Calculated properties

compound & space group & system & functional & remark & V/N [Å^3/atom] & measured \\
\hline
GeSi$_9$ & Cm, No. 8 & at 6 GPa & GFN1-xTB (tight binding) & - & 20.9 & - \\
InAlS$_3$ & Cm, No. 8 & -2% uniaxial strain along [010] & revPBE+D3(BJ) & - & 19.6 & - \\
TaMo$_3$S$_8$ & Pmm2, No. 25 & -0.8% uniaxial strain along [001] & GFN1-xTB (tight binding) & doubtful: it relaxed to a cell whose proportions differ from the given one's by over 8% & 17.3 & - \\
beta-cesium lead iodide & - & -2% biaxial strain in the (001) plane & PET-MAD-S 1.6+D3(BJ) (machine-learned potential) & - & 46.6 & unstrained CsPbI3 (Pnma): volume = 44.51 Å³/atom (295 K, diffraction) \\